Crystal & Symmetry & System & Functional & Remark & Result & expt. \\
\hline
In2NAs & Cm & - & r2SCAN meta-GGA & - & calculated band gap 0.00 eV & - \\
Ta2WCo9 & R3m & - & DFT (PBEsol) & - & lattice constant a 5.069 Å; lattice constant c 18.42 Å; density 13.08 g/cm³; mean distance to the nearest neighbour 2.451 Å; shortest distance from W to its first shell of neighbours 2.503 Å; longest distance from W to its first shell of neighbours 2.544 Å & - \\
TaTiC2 & R-3m & -1.2% uniaxial strain along [1-100] & DFT (PBE) & - & lattice constant c 15.29 Å; density 9.847 g/cm³; mean distance to the nearest neighbour 2.185 Å; shortest distance from Ti to its first shell of neighbours 2.179 Å; longest distance from Ti to its first shell of neighbours 2.194 Å; mean transverse strain 0.263 % & - \\
ScGaO3 & Pnma & -1.5% uniaxial deformation along [001] & PET-MAD-S 1.6 (machine-learned potential) & - & energy relative to the unstrained cell 1.787 meV/atom; uniaxial stress, positive in tension -3.725 GPa & - \\
manganese telluride & P6_3/mmc & +2% strain along [11-20], no Poisson relaxation & DFT-LDA & not the ground state & net moment 1.76 μB per atom & - \\
zinc blende gallium arsenide & - & (001)-plane biaxial strain: -2.4%, cell clamped out of plane & PW91 & - & hole mass (harmonic mean over directions) 0.052 m_e; energy relative to the unstrained cell 12.77 meV/atom; mean in-plane stress, positive in tension -3.788 GPa & unstrained GaAs (F-43m): hole mass 0.5 m_e (averaged) \\
NaAlSi & P4/nmm & (001)-plane biaxial strain: +2.25% & PET-OMat-S (machine-learned potential) & - & energy relative to the unstrained cell 5.812 meV/atom; mean in-plane stress, positive in tension 1.910 GPa & - \\
In3GaP4 & Cmmm & - & DFT (PBEsol) & - & volume 19.4 Å³ per atom & - \\
half-Heusler titanium cobalt antimonide & - & - & LDA+U+SOC & - & hole mass (harmonic mean over directions) 0.815 m_e & hole mass 1.9 m_e (half-Heusler C1b, single crystal, heavy holes, ARPES) \\
SiGe & Cm & - & r2SCAN meta-GGA & - & volume 21.4 Å³ per atom & - \\
titanium orthosilicate & Cmmm & (010)-plane biaxial strain: +0.8% & PET-OMat-S (machine-learned potential) & - & energy relative to the unstrained cell 2.691 meV/atom; mean in-plane stress, positive in tension 5.654 GPa & - \\
zirconium tetrachloride & P2/c & -3% uniaxial deformation along [010] & PBE+D3(BJ) & - & lowest optical phonon at the zone centre (negative if imaginary) 41.60 cm⁻¹; mean electronic relative permittivity 3.432; long-wavelength refractive index (mean over directions) 1.853 & - \\